At the r²SCAN level, the (321) surface of Zr4PtAl [I422] shows a surface energy of 1.85 J/m².
At the HSE level, cubic Sc$_{5}$La$_{3}$O$_{12}$ [Ia-3d, cubic] shows a net spin moment of 0.00 μB per atom.
According to r²SCAN, trigonal Nb$_{2}$Mn$_{2}$Mg$_{2}$O$_{9}$ [P-3c1, trigonal] has an atomic volume of 11.2 Å³ per atom.
According to r²SCAN, the hexagonal PbHf$_{2}$B (10-12) surface [P6$_{3}$/mmc, hexagonal] has a surface energy of 1.90 J/m².
At the HSE level, Ag2S [Cmcm] shows a calculated E$_{g}$^dir of 2.13 eV and a calculated band gap in the presence of spin-orbit coupling of 1.69 eV. Experiment gives Ag2S (P21/c) a band gap of 0.92 eV (powder, diffuse reflectance spectroscopy) and a band gap of 1.1 eV (approximate).
According to r²SCAN, orthorhombic TiLu$_{2}$O$_{5}$ [Cmcm, orthorhombic] has an elongation of the Wulff shape of 1.03, a flatness of the Wulff polyhedron of 1.38, a Wulff area ratio A$_{hkl}$/A$_{total}$ for the dominant form of 50 %, a mean surface energy of the equilibrium morphology of 0.943 J/m², an energy of formation of a 5 nm nanocrystal of -3.519 eV per atom and a sphericity Ψ of the equilibrium particle shape of 0.86.
At the r²SCAN level, orthorhombic Co$_{2}$CrTi$_{3}$ [Cmmm, orthorhombic] (spin-restricted) shows an atomic volume of 13.1 Å³ per atom.
At the a fit to the RPA's screening (on r2SCAN's bands) level, orthorhombic PbGeS$_{2}$ [Pmc2$_{1}$, orthorhombic] shows a range-separation parameter of 1.24 Å⁻¹.
At the r2SCAN+rVV10 level, tetragonal SnInCuSe$_{4}$ [I-4, tetragonal] shows a net spin moment of 0.00 μB per atom.
At the r²SCAN level, anti-Ruddlesden–Popper Ca$_{4}$As$_{2}$O [I4/mmm, tetragonal] shows a formation energy from the elements of -1.95 eV per atom.
At the r²SCAN level, hexagonal Al$_{3}$PtZr$_{2}$ [P6$_{3}$/mmc, hexagonal] shows a formation energy from the elements of -0.89 eV per atom.
According to r²SCAN, Zr4Cu3 [I4/mmm] has a formation energy from the elements of -0.12 eV per atom.
At the r²SCAN level, the (310) surface of Tl2PbZrSe4 [C2/c] shows a surface energy of 0.26 J/m².
At the r2SCAN+rVV10 level, the orthorhombic Tl$_{2}$SeS (001) surface [Fmmm, orthorhombic] (remark: may be polar) shows a surface energy of 0.62 J/m².
According to r2SCAN, harmonic, tetragonal YCa$_{8}$Sr$_{23}$O$_{32}$ [P4/mmm, tetragonal] has a lowest zone-centre optical mode frequency calculated with r2SCAN (negative if imaginary) of 91 1/cm, an ω$_{max}$(Γ) (r2SCAN, no LO-TO splitting) of 458 1/cm, a r2SCAN minimum phonon frequency ω$_{min}$ over cell-doubling modes (< 0 if imaginary) of 55 1/cm, a largest imaginary phonon frequency (r2SCAN, given as negative, 0 if none) of 0 1/cm, a highest lattice vibrational frequency from the r2SCAN meta-GGA of 462 1/cm and an average phonon frequency (r2SCAN) of 233 1/cm.
According to r²SCAN, tetragonal La$_{2}$CaS$_{2}$F$_{4}$ [I4/mmm, tetragonal] has an atomic volume of 17.2 Å³ per atom.